Calculations on Mo_Zr in C15 V2Zr (Fd-3m) (1 in 8) with PBEsol (remark: doubtful) yield a density of states N(E) averaged over approximately EF ± 0.4 eV of 1.536 states/eV per atom. Calculations on the zinc-blende boron antimonide(1 1 0) surface (9.2 Å film) with PBEsol (remark: doubtful: the gap is so narrow that the bands may be crossed or inverted) yield a theoretical lowest direct band-gap energy E_dir of 0.926 eV. With BLYP, we obtain for AlB2-type scandium diboride (remark: doubtful: it includes the strain energy of another functional's geometry) a ΔHf of -0.9 eV atom⁻¹. Experiment gives ScB2 (P6/mmm) a formation enthalpy of -307 kJ/mol (298 K, solute-solvent drop calorimetry). With PBEsol, we obtain for Sb_Se in Cd2SSe (R3m) (25% Sb) a unit-cell parameter a of 4.190 Å, a cell parameter along the c axis of 21.18 Å, an average distance from the dopant site to its 4 nearest neighbors of 2.703 Å and a change in cell volume per atom of 2.205 %. Calculations on Pb substituting for Bi (site 3 of 4) in a sheet of SnGeBi4Se8 (12.5% Pb) with LDA (remark: doubtful) yield an electron work function of 5.8 eV. With revTPSS, we obtain for Co3Ru3TaTi (P4mm) a density of states N(E) averaged over approximately EF ± 0.4 eV of 1.200 states/eV per atom. Calculations on Vac_S⁰ (site 1 of 2) in 4H-stannic sulfide (P63mc) (24-atom cell, S-rich) with SevenNet-l3i5+D3(BJ) (machine-learned potential) yield a formation energy of 1.7 eV. With LDA, we obtain for a two-dimensional crystal of Bi3SbTe6 (Cm) (3 layers) an electron band mass of 0.08 m0. With r2SCAN, we obtain for the NiPtRu2(1 1 0) surface (P4mm) (3.8 Å film) an electron work function of 5.2 eV. With LDA (VWN), we obtain for HfTaSe4 (P2/m) a density of states N(E) averaged over approximately EF ± 0.2 eV of 0.357 states/eV per atom. With PET-OMat-S (machine-learned potential), we obtain for the (100) surface of C54 TiGe2 (Fddd) (7.4 Å film) a surface energy σ of 1.5 J/m2. Calculations on a neutral Ta-on-Mo antisite in TaMoN2 (P-3m1) (36-atom cell) with PBE yield an average outward relaxation of the first-neighbor shell around the defect of -0.003 Å and a maximum host-atom displacement of 0.033 Å.